Within DFT-PBE, α-copper(I) azide is found to have a volume of 19.3 A^3/atom.
tetragonal magnesium fluoride was studied in PBE0, where its volume equals 11.0 A^3/atom. When it is measured, the volume is 10.88 Å³/atom (diffraction).
Within r2SCANh, Au2 Y1 (I4/mmm, tetragonal) is found to have a volume of 20.8 A^3/atom.
Within r2SCANh, Cs1 Lu7 Se11 (Cmce, orthorhombic) is found to have a volume of 28.6 A^3/atom. In the lab, it shows a volume of 28.19 Å³/atom (293 K, diffraction).
Within optB88-vdW, rutile FeF2 (P42/mnm) is found to have a volume of 12.2 A^3/atom. Experimentally, it has a volume of 12.16 Å³/atom (diffraction).
spinel-type potassium tetracyanocadmate was studied in vdW-DF-cx, where its volume equals 24.4 A^3/atom. Experimentally, it has a volume of 24.06 Å³/atom (diffraction).
Within DFT-r2SCAN, NaB3O5 (P21/c) is found to have a volume of 11.1 A^3/atom. Experiment gives it a volume of 11.12 Å³/atom (diffraction).
B2 LaAg was studied in MS2, where its volume equals 27.0 A^3/atom. When it is measured, the volume is 26.58 Å³/atom (diffraction).
Within OFR2, L12 LuPt3 (Pm-3m) is found to have a volume of 16.4 A^3/atom. In the lab, it shows a volume of 16.33 Å³/atom (diffraction).
Within DFT-PBE, SbF3 (Ama2) is found to have a volume of 18.3 A^3/atom. Measurements on it find a volume of 16.76 Å³/atom (diffraction).
RbSc(SeO3)2 (P63mc) was studied in revPBE, where its volume equals 19.1 A^3/atom. In experiments on it, the volume is 16.57 Å³/atom (298 K, diffraction).
In4 P6 S18 (P2₁/c, monoclinic) was studied in DFT-r2SCAN, where its volume equals 23.8 A^3/atom. Measurements on In4 P6 S18 (P21/c) find a volume of 22.39 Å³/atom (diffraction).
Within HSEsol, B1 yttrium antimonide is found to have a volume of 28.8 A^3/atom. When it is measured, the volume is 29.28 Å³/atom (diffraction).
VOCl (Pmmn) was studied in DFT-HSE06, where its volume equals 18.5 A^3/atom. Measurements on it find a volume of 16.44 Å³/atom (diffraction).
Within HSE06+D3, titanium tetrabromide (Pa3̄, cubic) is found to have a volume of 33.4 A^3/atom. As measured, TiBr4 (Pa-3) has a volume of 35.67 Å³/atom (diffraction).
Within PBE0, In1 La4 S9 Sb1 (P4₁2₁2, tetragonal) is found to have a volume of 25.3 A^3/atom. Measurements on it find a volume of 24.90 Å³/atom (293 K, diffraction).
Within MS2, Ni5 Pr1 (P6/mmm, hexagonal) is found to have a volume of 13.6 A^3/atom. As measured, it has a volume of 14.12 Å³/atom (diffraction).
magnesite (magnesium carbonate) was studied in PET-MAD (a learned potential that was trained on r2SCAN), at its own relaxed structure and not DFT's, where its volume equals 9.3 A^3/atom. When it is measured, the volume is 9.32 Å³/atom (diffraction).
Within DFT-PBEsol, α-germanium monoselenide (Pnma, orthorhombic) is found to have a volume of 22.1 A^3/atom. Measurements on it find a volume of 22.57 Å³/atom (diffraction).
half-Heusler hafnium nickel tin (F4̄3m, cubic) was studied in PET-OMat (a learned potential that was trained on PBE), at its own relaxed structure and not DFT's, where its volume equals 18.9 A^3/atom. Measurements on it find a volume of 18.76 Å³/atom (diffraction).
Within AM05, cerium tritelluride (Cmcm, orthorhombic) is found to have a volume of 31.1 A^3/atom. Measurements on CeTe3 (Ama2) find a volume of 31.13 Å³/atom (diffraction).
Within DFT-r2SCAN, In3 Pd2 (P3̄m1, trigonal) is found to have a volume of 20.0 A^3/atom.
Within r2SCAN0, Ba2ZrS4 (I4/mmm) is found to have a volume of 27.9 A^3/atom.
Mn1 Ni1 (P4/mmm, tetragonal) was studied in rev-vdW-DF2, where its volume equals 11.4 A^3/atom. Experimentally, it has a volume of 11.89 Å³/atom (diffraction).